Computed values

Cd4TeSSe2 (P3m1), 1 + 1 superlattice by PBE+D3(BJ) (remark: doubtful: so small a gap may close between the k-points) -> calculated electronic band gap 0.0 eV
ordered Si₀.₅Ge₀.₅O₂ (F4̄3m, No. 216), superlattice with a 1 + 1 repeat by LDA -> atomic volume 19 Å³/atom
C, sheet, two layers, parallel, C over C by MS2 (remark: doubtful) -> WF 4.1 eV
ordered Ba₀.₅Sr₀.₅TiO₃ (P4mm, No. 99), superlattice with a 2 + 2 repeat by PBE -> crystal density 5.366 g/cc, nearest-neighbor distance averaged over all atoms 2.080 Å, cell parameter a 3.964 Å, cell length c 16.41 Å, average distance d_avg from Ba to the 12 nearest atoms 2.870 Å, average distance d_avg from Sr to the 12 nearest atoms 2.809 Å
AgTaO₃ (R3̄c, No. 167) by PBE -> harmonic average of the effective mass of holes over crystal directions 1.935 m0
Pb₂CSn (P4̄m2, No. 115) by LDA -> E_form 1.0 eV per atom
GeSSe, isolated sheet, bilayer, 180° twist, S on top of Se by PBE+D3(BJ) -> cell parameter a 3.494 Å, nearest-neighbor distance averaged over all atoms 2.477 Å, thickness between the outermost atoms 9.507 Å, spacing d between monolayer centers in the bilayer 6.578 Å
CsSnClI2 (Pmmm) by AM05 -> conduction-band effective mass 0.80 m0
MnFe₂Ni (Pmmm, No. 47) by PBE -> crystal density 7.910 g/cc, nearest-neighbor distance averaged over all atoms 2.475 Å, cell parameter a 2.881 Å, unit-cell edge length b 4.026 Å, cell length c 4.078 Å, average distance d_avg from Ni to the 8 nearest atoms 2.486 Å
FeNiSeTe (P6̄m2, No. 187), superlattice with a 2 + 2 repeat by PBE -> E_form -0.1 eV per atom
CoNiPtCu₃ (P3m1, No. 156), superlattice with a 1 + 1 repeat by r2SCAN -> density of states within about 0.4 eV of the Fermi energy 0.622 states/eV per atom, electron spin polarization in an energy window around EF -51.26 %, highest spin moment of any atom 1.969 μ_B
WS₂, isolated sheet, double layer, interlayer rotation 180°, S–S eclipsed across the interface by PBE+D3(BJ) -> cell parameter a 3.156 Å, nearest-neighbor distance averaged over all atoms 2.409 Å, thickness between the outermost atoms 9.805 Å, spacing d between monolayer centers in the bilayer 6.652 Å
hexagonal Y₂O₃ (P3̄m1, No. 164) by MACE-MPA-0 (machine-learned potential) -> atomic volume 14 Å³/atom [experimental value: Y2O3 (Ia-3): volume = 14.90 Å³/atom (295 K, diffraction)]
ordered Ga₀.₅Al₀.₅As₀.₂₅P₀.₅Sb₀.₂₅ (Pm, No. 6) by GFN1-xTB (tight binding) -> speed of sound (shear waves, polycrystal) 2.750 km s⁻¹, Debye temperature derived from elastic moduli 320.8 K
NaAgCl2 (P4/mmm), 1 + 1 superlattice by PBEsol -> E_form -1.1 eV per atom
fluorite-type SrCl₂ by LDA -> Voigt–Reuss–Hill shear modulus 15.53 GPa, VRH-averaged elastic modulus E 41.75 GPa, elastic tensor component C11 80.05 GPa, elastic tensor component C12 26.88 GPa, elastic tensor component C44 10.67 GPa, Poisson's ratio from the Hill-averaged bulk and shear moduli 0.344 [experimental value: shear modulus = 16.1 GPa (fluorite), C11 = 70.2 GPa (195 K, ultrasonic pulse echo), C12 = 16.4 GPa (195 K, ultrasonic pulse echo), C44 = 9.72 GPa, Poisson's ratio = 0.313 (fluorite, 300 K, Hill average of single-crystal constants, pulse ultrasonic elastic constants)]
ordered AlP₀.₂₅As₀.₅Sb₀.₂₅ (Amm2, No. 38) by PBE -> E_form -0.4 eV per atom
HfZrV2Re2 (Imm2), 1 + 1 superlattice by PBEsol -> average distance d_avg from Zr to the 16 nearest atoms 3.070 Å
ordered Zr₀.₅Ti₀.₅ (P6̄m2, No. 187), superlattice with a 3 + 3 repeat by AM05 -> density of states within about 0.4 eV of the Fermi energy 1.193 states/eV per atom
ordered ZrSn₀.₅Si₀.₅O₄ (I4̄m2, No. 119) by HSE06@PBE -> calculated electronic band gap 5.4 eV
LaPt2AlSi (P4/nmm) by MACE-MPA-0 (machine-learned potential) -> E_form -1.1 eV per atom
rhombohedral MoS₂ by r2SCAN+rVV10 -> calculated electronic band gap 0.9 eV
CsCl-type RbCl by r2SCAN+D3(BJ) -> atomic volume 30 Å³/atom [experimental value: RbCl (Fm-3m): volume = 35.60 Å³/atom (diffraction)]
ScInGaN₃ (Imm2, No. 44) by WC -> conduction-band effective mass 0.13 m0
FeCoSb₂PS (Pm, No. 6), superlattice with a 1 + 1 repeat by RPBE -> net spin moment 0.1 μB per atom
Ga₂NP (P3m1, No. 156) by PBE -> density of states within about 0.4 eV of the Fermi energy 0.076 states/eV per atom
Nb3In (Pm-3n) by LDA -> density of states within about 0.4 eV of the Fermi energy 1.353 states/eV per atom
hcp Au (P6₃/mmc, No. 194) by EAM (force field) -> atomic volume 17 Å³/atom [experimental value: volume = 17.77 Å³/atom (diffraction)]
ordered BaZr₀.₅Ti₀.₅O₃ (P4/mmm, No. 123), superlattice with a 2 + 2 repeat by r2SCAN -> atomic volume 14 Å³/atom
cubic BaTiO₃ (Pm3̄m, No. 221) by GLLB-SC -> calculated electronic band gap 3.7 eV [experimental value: band gap = 3.41 eV (thermal gap from high-temperature equilibrium conductivity (above 600 C), conductivity minimum vs PO2)]
Au2AlPbO4 (P-3m1), 1 + 1 superlattice by SevenNet-0 (machine-learned potential) -> Voigt–Reuss–Hill shear modulus 27.89 GPa, VRH-averaged elastic modulus E 78.38 GPa, highest Gamma-point phonon wavenumber of the calculated cell 695.1 cm⁻¹, Poisson's ratio from the Hill-averaged bulk and shear moduli 0.405, longitudinal wave velocity of the polycrystalline aggregate 4.167 km s⁻¹, speed of sound (shear waves, polycrystal) 1.664 km s⁻¹
TiSiC2 (P63mc) by MS2 -> calculated electronic band gap 1.3 eV